Simulation summary

* trigonal SiBiS3 in #162: PET-OMAD-S+D3(BJ) (machine-learned potential) mean atomic volume 22.4 A^3/atom
* tetragonal Cu3Li5 in #123: PET-OMAD-S (machine-learned potential) mean atomic volume 13.7 A^3/atom
* monoclinic Al3GaAsP2Sb in #8: r2SCAN meta-GGA CBM effective mass 0.22 m₀
* orthorhombic CoIrRuNb in #47, biaxially strained by -0.8% in the (001) plane: WC electronic density of states near the Fermi level (within about 0.2 eV) 0.874 states/eV per atom, mean Fermi speed 3.992 10⁵ m/s
* D019 titanium trialuminide: DFT-LDA electronic density of states near the Fermi level (within about 0.4 eV) 0.596 states/eV per atom
* tetragonal CuScO2 in #113: GAM computed smallest direct gap 0.988 eV [expt.: CuScO2 (3-layer polytype, R-3m): optical gap = 3.88 eV (powder, UV-vis absorption spectra)]
* rhombohedral SnAu2GeBr6 in #148: GGA-PBEsol (remark: doubtful) direction-averaged optical dielectric constant 7.612, long-wavelength refractive index n_∞ averaged over polarisation directions 2.759
* orthorhombic PbSrBrCl3 in #25: r2SCAN meta-GGA direction-averaged optical dielectric constant 3.622, long-wavelength refractive index n_∞ averaged over polarisation directions 1.903
* tetragonal MoTiSi in #129: PET-OMat-S (machine-learned potential) (remark: doubtful: the cell is unstable against strain in DFT) elastic stiffness coefficient c11 200.7 GPa, elastic stiffness coefficient c12 221.3 GPa, elastic stiffness coefficient c13 86.90 GPa, elastic stiffness coefficient c33 365.7 GPa, elastic stiffness coefficient c44 61.54 GPa
* Zr6Ge2Al in P-62m: PET-OMAD-S (machine-learned potential) (remark: without LO-TO splitting) ω_max(Γ) 395 1/cm
* trigonal WHfSi2C4 in #156: SG4 E_form 0.12 eV/atom
* trigonal Cu2NaKSe2 in #164, biaxially strained by -2% in the (0001) plane: PET-OMAD-S+D3(BJ) (machine-learned potential) (remark: without LO-TO splitting) ω_max(Γ) 259 1/cm
* orthorhombic AgMgCsSe2 in #67: r2SCAN meta-GGA hole effective mass (harmonic mean over directions) 0.792 m₀
* rhombohedral BiNa2KBr6 in #146, biaxially strained by -0.8% in the (0001) plane: GGA-PBEsol E(ε) − E(0) 0.298 meV per atom, average in-plane stress (tensile positive) -0.180 GPa
* CsAuF5 in C2/m: r2SCAN meta-GGA min. optical phonon freq. at Γ (imag. as negative) 64.08 1/cm
* orthorhombic copper germanium sulfide in #44, under uniaxial strain of -2.25% in the [010] direction: GGA-PBEsol mean atomic volume 17.8 A^3/atom
* rhombohedral GaIn3AsSb3 in #160: HISS mean atomic volume 31.2 A^3/atom
* In4NAs2P in P3m1: r2SCAN meta-GGA lattice parameter along the a axis 4.091 Å, cell length c 13.45 Å, density ρ 5.574 g/cm³, mean nearest-neighbour distance 2.439 Å
* CsSnGaCl6 in P312: GGA-PBEsol elastic stiffness coefficient c33 14.45 GPa, elastic stiffness coefficient c44 5.81 GPa, Poisson's ratio (Voigt–Reuss–Hill average) 0.404, polycrystalline longitudinal sound velocity 2.538 km/s, transverse acoustic velocity v_T in polycrystalline form 1.019 km/s, Debye temperature from elastic constants 106.2 K
* orthorhombic Hg2CdTe3 in #36: r2SCAN+D3(BJ)-ATM mean atomic volume 34.9 A^3/atom
* rhombohedral ZrScPSe in #160: PET-MAD-S 1.6 (machine-learned potential) elastic stiffness coefficient c44 59.18 GPa, Poisson's ratio (Voigt–Reuss–Hill average) 0.254, polycrystalline longitudinal sound velocity 5.726 km/s, transverse acoustic velocity v_T in polycrystalline form 3.287 km/s, Debye temperature from elastic constants 402.1 K
* GeO2 in C2/m: r2SCAN0 computed band gap 5.89 eV [expt.: GeO2 (amorphous): optical gap = 5.6 eV (absorption edge, fused glass)]
* rhombohedral Ni3PtO6 in #146, biaxially strained by +2% in the (0001) plane: GGA-PBEsol (remark: without LO-TO splitting) ω_max(Γ) 588 1/cm
* triclinic ordered Ga2Te0.5Se2.5 in #1: GGA-PBEsol E_form -0.50 eV/atom